{"compound": "Al3As2Sb", "space_group": "P3m1", "method": "GGA-PBE", "CBM effective mass [m0]": 0.20}
{"compound": "Ir5CoSi2Ge", "space_group": "Pm", "method": "GGA-PBEsol", "crystallographic density Dx [g/cm³]": 15.61, "mean distance to the closest neighbouring atom [Å]": 2.360, "lattice parameter along the a axis [Å]": 6.008, "cell length b [Å]": 3.724, "c-axis length [Å]": 6.120, "β (conventional cell) [deg]": 116.8}
{"compound": "tetragonal Ca3Cu2O4Cl2", "space_group": "I4/mmm", "method": "rev-vdW-DF2", "volume per atom [Å³ per atom]": 14}
{"compound": "tetragonal Be3B2O6", "space_group": "P42/mnm", "system": "uniaxial [100] strain of -2%", "method": "PET-OMat-S+D3(BJ) (machine-learned potential)", "volume per atom [Å³ per atom]": 7}
{"compound": "SiGe2Sb4", "space_group": "P21/m", "method": "LDA", "N(E) within ~0.4 eV of EF [states/eV per atom]": 0.339}
{"compound": "Ni4AgAuSn2", "space_group": "P4/mmm", "method": "GGA-PBE", "volume per atom [Å³ per atom]": 15}
{"compound": "Cd2Hg2ZnTe5", "space_group": "R3m", "method": "r²SCAN", "harmonic average of the effective mass of holes over crystal directions [m0]": 0.088}
{"compound": "rhombohedral gallium phosphide GaP", "space_group": "R-3m", "system": "external pressure of 8 GPa", "method": "LDA", "ΔV/V0 [%]": -7.651}
{"compound": "rhombohedral gold iodide Au2I3", "space_group": "R-3c", "method": "GGA-PBE", "formation energy per atom [eV atom⁻¹]": 0.0}
{"compound": "hexagonal aluminum nitride AlN", "space_group": "P63/mmc", "method": "PW91", "calculated lowest direct band-gap energy E_dir [eV]": 2.633, "experimental value": "AlN (F-43m): smallest direct gap 5.93 eV (film, spectroscopic ellipsometry)"}
{"compound": "trigonal scandium lutetium oxide ScLuO3", "space_group": "P3m1", "method": "GGA-PBEsol", "isotropic shear modulus μ (Hill approximation) [GPa]": 39.19, "E_Hill [GPa]": 109.2, "elastic stiffness c11 [GPa]": 288.1, "elastic stiffness c12 [GPa]": 171.1, "elastic stiffness c13 [GPa]": 117.5, "elastic stiffness c33 [GPa]": 202.7}
{"compound": "zinc blende TiC", "space_group": "F-43m", "method": "GGA-PBE", "crystallographic density Dx [g/cm³]": 3.762, "mean distance to the closest neighbouring atom [Å]": 2.048, "lattice parameter along the a axis [Å]": 4.729, "minimum Ti–neighbor distance d_min [Å]": 2.048, "experimental value": "TiC (cubic, Fm-3m): density 4.9 g/cm³"}
{"compound": "CsCl-type CsI", "space_group": "Pm-3m", "system": "external pressure of 8 GPa", "method": "SCAN", "remark": "doubtful", "harmonic average of the effective mass of holes over crystal directions [m0]": 0.615}
{"compound": "trigonal HfSnSSe3", "space_group": "P3m1", "method": "SevenNet-l3i5+D3(BJ) (machine-learned potential)", "volume per atom [Å³ per atom]": 25}
{"compound": "trigonal molybdenum chromium nitride Mo7CrN8", "space_group": "P3m1", "system": "(0001) in-plane biaxial strain of +3.6%, no out-of-plane cell relaxation", "method": "SevenNet-l3i5 (machine-learned potential)", "energy difference ΔE with respect to the unstrained lattice [meV per atom]": 45.91, "average in-plane stress (tensile positive) [GPa]": 19.42}
{"compound": "M'-YTaO4", "space_group": "P2/c", "system": "(100) in-plane biaxial strain of +1%, no out-of-plane cell relaxation", "method": "TPSS", "remark": "doubtful: the k-points may have missed a band edge, or a crossing of bands", "CBM effective mass [m0]": 1.71}
{"compound": "cubic Co-Ag-Sn compound Co2AgSn", "space_group": "Fm-3m", "method": "GGA-PBE", "remark": "not the ground state", "N(E) within ~0.2 eV of EF [states/eV per atom]": 1.299, "avg. Fermi velocity vF [10⁵ m/s]": 2.731, "DOS spin polarization near EF [%]": -56.21, "largest local magnetic moment (spin contribution) [Bohr magnetons]": 0.881, "free-carrier plasma energy averaged over all directions [eV]": 5.290, "direction-averaged ρλ [10⁻¹⁶ Ω m²]": 6.954}
{"compound": "rhombohedral ZnCdGaAl3O8", "space_group": "R3m", "method": "r²SCAN", "lattice parameter along the a axis [Å]": 5.835, "c-axis length [Å]": 14.53, "crystallographic density Dx [g/cm³]": 5.307, "mean distance to the closest neighbouring atom [Å]": 1.941}
{"compound": "orthorhombic Gd-Ni-Al compound GdNiAl3", "space_group": "Pnma", "method": "PBE+U", "lattice parameter along the a axis [Å]": 8.186, "cell length b [Å]": 4.069, "c-axis length [Å]": 10.71, "experimental value": "a = 8.165, b = 4.069, c = 10.665 Å (orthorhombic YNiAl3-type, 300 K, Pnma setting, powder XRD, on the paper's own axes)"}
{"compound": "Ba3HfTi2O9", "space_group": "Amm2", "method": "TPSS", "formation energy per atom [eV atom⁻¹]": -3.3}
{"compound": "monoclinic Ga2Al2N3Sb", "space_group": "Pm", "method": "rSCAN", "N(E) within ~0.2 eV of EF [states/eV per atom]": 0.089}
{"compound": "LaCrGe3", "space_group": "P63/mmc", "system": "+3% biaxial strain in the (11-20) plane, other dimensions held", "method": "GGA-PBE", "total magnetic moment per atom [μB per atom]": 0.3, "experimental value": "unstrained LaCrGe3 (hexagonal, P63/mmc): saturation moment per atom 0.24 μB (magnetization)"}
{"compound": "rhombohedral hafnium tin oxide HfSnO4", "space_group": "R-3m", "system": "external pressure of 8 GPa", "method": "HSE06@PBE", "calculated band gap Eg [eV]": 4.2}
{"compound": "HfTaNbZrO8", "space_group": "Cmm2", "system": "+3% uniaxial strain along [100]", "method": "GGA-PBE", "remark": "doubtful", "N(E) within ~0.4 eV of EF [states/eV per atom]": 0.498}